First-principles data

- Ge5STe4 (Cm): PET-MAD-S 1.6 (machine-learned potential) lowest optical phonon at the zone centre (negative if imaginary) 40.95 cm⁻¹
- (001)-oriented MgO surface (Fm-3m), 8.4-Å-thick slab: PW91 ionization potential 5.3 eV [measured: MgO (Fm-3m): ionisation energy = 9.1 eV (UPS)]
- BiSbSe2Te (R3m): MACE-MPA-0+D3(BJ) (machine-learned potential) volume 29 Å³ per atom
- ReW3S4Se4 (R3m): MACE-MPA-0 (machine-learned potential) (remark: doubtful: it includes the strain energy of another functional's geometry) energy of formation -0.5 eV per atom
- TiSiC2 (P63mc), (11-20) surface, 4.8 Å film: DFT (PBEsol) surface energy 2.3 J/m²
- (111)-oriented La3Sn surface (Pm-3m), 8.7-Å-thick slab: DFT (PBE) work function 3.0 eV
- (100)-oriented Ta2NbAl9 surface (C2/m), 4.2-Å-thick slab: SevenNet-0 (machine-learned potential) surface energy 1.8 J/m²
- (111)-oriented Tb3Al surface (Pm-3m), 5.5-Å-thick slab: DFT (PBE) work function 3.3 eV
- (11-20)-oriented CoCu surface (R-3m), 6.2-Å-thick slab: AM05 work function 4.3 eV
- BiSbTe3, neutral Te vacancy (next to 2 Bi and 1 Sb) in a sheet, 20-atom cell: HSE06 hybrid DFT calculated widest gap near the Fermi level 0.533 eV, calculated gap between filled and empty levels 0.533 eV
- CoNi2Cl5Br (Cm): r2SCAN0 net moment 0.8 μB per atom
- (11-20)-oriented Al2O3 surface (R-3), 4.8-Å-thick slab: r2SCAN meta-GGA electron affinity 3.0 eV [measured: Al2O3 (phase not stated): electron affinity = 1.92 eV]
- TiSi, film with its surfaces parallel to the (010) planes, thickness of about 8 Å, with substitution of the outermost Ti by Zr: DFT (PBEsol) density of states within about 0.2 eV of the Fermi level 0.739 states/eV per atom
- zincblende ZnTe: DFT (PBE) (remark: doubtful) mean electronic relative permittivity 9.171 [measured: electronic permittivity = 7.28]
- SrCaSn (Pnma), (010) surface, 5.1 Å film: MACE-MPA-0 (machine-learned potential) surface energy 0.5 J/m²
- (110)-oriented W surface (Im-3m), 11.2-Å-thick slab: SCAN work function 4.9 eV [measured: work function = 5.3 eV (bcc, single crystal, (110) face, thermionic emission)]